DFT results

SnSi5C6 (P3m1), neutral C vacancy (site 1 of 6), 48-atom cell | GGA-PBEsol | mean outward NN displacement Δr around the defect: 0.062 Å | greatest distance moved by any host atom: 0.111 Å
trigonal WMoN₂ (101̄0) (P3̄m1), 7.3 Å film | PET-OMAD-S (machine-learned potential) | γ_surf: 2.14 J m⁻²
monoclinic In₂Ga₃AlSb₅As (Cm) | MACE-MPA-0+D3(BJ) (machine-learned potential) | G_VRH: 23.65 GPa | Hill Young's modulus EH: 61.70 GPa | highest Gamma-point phonon wavenumber of the calculated cell: 310.4 1/cm | formation energy referenced to the Cm phases of In₂Ga₃AlAs₆ and In₂Ga₃AlSb₆: 16.16 meV/atom | polycrystalline Poisson's ratio ν (Hill average): 0.305 | Vickers hardness (empirical model): 3.570 GPa
tetragonal TaSTe (I4̄m2) | GGA-PBEsol | DOS within ~0.4 eV of EF: 0.583 states/eV per atom
rhombohedral NaTaO₃ (R3̄c) | r2SCAN meta-GGA | volume per atom: 11.8 Å³ per atom [observed: NaTaO3 (Pnma): volume 11.74 Å³/atom (diffraction)]
Al₄In₂TeSe₃S₂, two-dimensional crystal | r2SCAN+D4 (remark: doubtful: the cell and its end members may not have kept one structure) | enthalpy of mixing from the two-dimensional end members In₆TeSe₃S₂ and Al₆TeSe₃S₂ of the same structure type: -19.08 meV/atom
B1 RbCl (0 0 1), 16.4 Å film | GGA-PBEsol | E_vac − E_CBM: 1.26 eV [observed: RbCl (Fm-3m): electron affinity 0.5 eV (film, photoelectric yield with synchrotron radiation)]
rhombohedral YScCl₆ (R3) | PET-OMAD-S+D3(BJ) (machine-learned potential) | volume per atom: 26.0 Å³ per atom